Calculated properties

Compound & Symmetry & System & experimental value & Theory & Remark & Result \\
\hline
rhombohedral Zn$_2$Ni$_3$O$_5$ & R$\bar{3}$m, no. 166 & ISPIN = 1 & - & DFT-PBE & - & average volume per atom 9 Å^3/atom \\
orthorhombic Cs$_2$Sn$_2$Br$_3$I$_3$ & Pmmm, no. 47 & -0.75% biaxial strain parallel to (001) & - & MACE-MPA-0+D3(BJ) (machine-learned potential) & - & average volume per atom 43 Å^3/atom \\
GeSb$_2$Se$_4$ & - & 2D sheet, under an in-plane biaxial strain of +4.8% & - & rev-vdW-DF2 & - & avg. NN distance r$_{NN}$ 2.829 Å; separation of the outermost nuclei along the surface normal 10.02 Å; smallest first-neighbour distance of germanium 2.697 Å; longest Ge–X distance (X = first-shell neighbor) 2.697 Å \\
orthorhombic magnesium metastannate (MgSnO$_3$) & Pnma, no. 62 & - & - & GLLB-SC & - & conduction-band effective mass 0.36 m_e \\
cubic NaO$_3$Br & P2$_1$3, no. 198 & - & - & DFT-PBEsol & - & calculated lowest direct band-gap energy E$_{dir}$ 4.445 eV \\
RuGe & Pm-3m & - & - & DFT-r2SCAN & - & G$_{Hill}$ 75.89 GPa; VRH Young's modulus 205.4 GPa; stiffness matrix element C11 433.0 GPa; stiffness matrix element C12 133.2 GPa; stiffness matrix element C44 46.32 GPa; ν (Hill average) 0.353 \\
rhombohedral ordered GaTe$_{0.5}$Se$_{0.5}$ & R3m, no. 160 & 2 GPa & - & SevenNet-0+D3(BJ) (machine-learned potential) & - & lowest Γ-point phonon frequency excluding acoustic modes (imaginary reported as negative) 43.26 cm⁻¹ \\
monoclinic Sr$_2$HfSnO$_6$ & C2/m, no. 12 & 4.5 GPa & - & HSE06@PBE & - & calculated bandgap 5.9 eV \\
monoclinic GaAl$_3$P$_3$As & Cm, no. 8 & - & - & GLLB-SC & - & direction-averaged hole mass m$_h$ (harmonic mean) 0.319 m_e \\
trigonal TiCo$_6$Ge$_3$Si$_3$ & P3m1, no. 156 & -1% biaxial strain parallel to (0001) & - & DFT-PBE & - & unit-cell parameter a 4.902 Å; c lattice constant 7.617 Å; mass per unit volume 7.369 g/cm³; avg. NN distance r$_{NN}$ 2.395 Å; smallest first-neighbour distance of silicon 2.353 Å; longest Si–X distance (X = first-shell neighbor) 2.530 Å \\
ZrSSe & - & 2D sheet & - & DFT-r2SCAN & doubtful & VBM depth below vacuum 6.1 eV \\
tetragonal SrLaCuO$_4$ & I4mm, no. 107 & +3% biaxial strain in (001), no Poisson relaxation & - & DFT-PBEsol & - & electronic density of states near the Fermi level (within about 0.2 eV) 0.250 states/eV per atom; strain energy per atom 20.03 meV per atom; average in-plane stress (tensile positive) 8.052 GPa \\
orthorhombic Ba$_2$Sn & Pnma, no. 62 & +4.5% uniaxial deformation along [001], cell otherwise fixed & - & DFT-PBE & doubtful: the gap is so narrow that the bands may be crossed or inverted & calculated lowest direct band-gap energy E$_{dir}$ 0.061 eV \\
PtHg2 & P4/mmm & +3% uniaxial strain along [110], other dimensions held & - & vdW-DF2 & - & calculated bandgap 0.0 eV \\
monoclinic Ag$_2$PbSnS$_4$ & C2/m, no. 12 & - & - & DFT-r2SCAN & - & E$_f$ -0.4 eV per atom \\
AgCuMnF6 & P42nm & - & - & DFT-r2SCAN & - & maximum site-projected spin moment 4.190 μB \\
orthorhombic KBiZr$_2$O$_6$ & Pmm2, no. 25 & - & - & DFT-PBE & doubtful & direction-averaged hole mass m$_h$ (harmonic mean) 1.860 m_e \\
orthorhombic BaHfInSi$_2$ & Cmmm, no. 65 & 1.5 GPa & - & DFT-PBE & - & unit-cell parameter a 10.82 Å; b lattice parameter 11.41 Å; c lattice constant 3.869 Å; mass per unit volume 6.766 g/cm³; avg. NN distance r$_{NN}$ 2.759 Å; smallest first-neighbour distance of silicon 2.343 Å \\
rutile iridium(IV) oxide & - & - & - & SCAN & - & electronic density of states near the Fermi level (within about 0.2 eV) 0.490 states/eV per atom \\
ordered W$_{0.5}$Mo$_{0.5}$S$_2$ & - & 2D sheet, ε$_{xx}$ = +3.2%, other strain components zero, x ∥ shortest lattice vector & - & DFT-PBEsol & - & VBM depth below vacuum 5.8 eV \\
rhombohedral ordered RuGe$_{0.75}$Si$_{0.25}$ & R3, no. 146 & -2% biaxial strain parallel to (11$\bar{2}$0) & - & DFT-HSE06 & doubtful: the step to a band edge, which was taken from another method's bands, may not hold here & calculated bandgap 0.5 eV \\
InGaAlAs3 & P3m1 & - & - & PET-OMat-S (machine-learned potential) & - & lowest Γ-point phonon frequency excluding acoustic modes (imaginary reported as negative) 44.09 cm⁻¹ \\
trigonal NbCrMo & P3m1, no. 156 & - & - & revPBE & - & electronic density of states near the Fermi level (within about 0.2 eV) 0.620 states/eV per atom; mean Fermi velocity ⟨v$_F$⟩ 6.053 10⁵ m/s \\
orthorhombic CSi$_2$ & Imm2, no. 44 & - & - & DFT-PBEsol & - & lowest Γ-point phonon frequency excluding acoustic modes (imaginary reported as negative) 185.1 cm⁻¹ \\
NaHZnSiO4 & P212121 & +1.5% biaxial strain in the (100) plane & - & DFT-PBEsol & - & conduction-band effective mass 0.44 m_e \\
Cs4MnNi3F12 & R-3m & - & - & DFT-r2SCAN & - & total magnetic moment per atom 0.1 Bohr magnetons per atom \\
iridium (Ir) & - & - & C44 256 GPa (single crystal, 300 K), Poisson's ratio 0.26, longitudinal speed of sound 5.416 km/s (cubic, 0 K), transverse speed of sound 3.29 km/s (polycrystal), Debye temperature 425 K (fcc, 0 K) & DFT-PBEsol & - & stiffness matrix element C44 285.7 GPa; ν (Hill average) 0.240; aggregate compressional wave velocity V$_P$ 5.599 km s⁻¹; polycrystalline transverse sound velocity 3.276 km s⁻¹; Debye temperature derived from elastic moduli 448.3 K \\
rhombohedral CsPt$_2$S$_3$ & R$\bar{3}$m, no. 166 & - & - & rSCAN & - & calculated lowest direct band-gap energy E$_{dir}$ 1.481 eV \\
tetragonal CoAgCuAl & I$\bar{4}$m2, no. 119 & -2% biaxial strain parallel to (001) & - & DFT-PBEsol & - & electronic density of states near the Fermi level (within about 0.4 eV) 0.882 states/eV per atom; maximum site-projected spin moment 0.842 μB; strain energy per atom 5.296 meV per atom; average in-plane stress (tensile positive) -3.427 GPa \\
CsCl-type MgTl & - & - & - & AM05 & - & electronic density of states near the Fermi level (within about 0.2 eV) 0.382 states/eV per atom; mean Fermi velocity ⟨v$_F$⟩ 13.03 10⁵ m/s \\
KScO2 & R-3m & +3% uniaxial strain along [1-100] & unstrained KScO2 (R-3m): c = 18.3 Å (powder, X-ray diffraction); unstrained KScO2 (α-NaFeO2 type, R-3m): density 3.46 g/cm³ (powder) & DFT-PBEsol & - & c lattice constant 18.12 Å; mass per unit volume 3.505 g/cm³; avg. NN distance r$_{NN}$ 2.280 Å; smallest first-neighbour distance of oxygen 2.143 Å; longest O–X distance (X = first-shell neighbor) 2.190 Å; average lateral strain -0.586 % \\
tetragonal LiLaRu$_2$O$_6$ & P4/mmm, no. 123 & - & - & DFT-PBE & - & mass per unit volume 6.096 g/cm³; avg. NN distance r$_{NN}$ 2.100 Å; unit-cell parameter a 3.954 Å; c lattice constant 7.738 Å; mean distance d$_{avg}$ of the 12 nearest atoms from the Li site 2.864 Å \\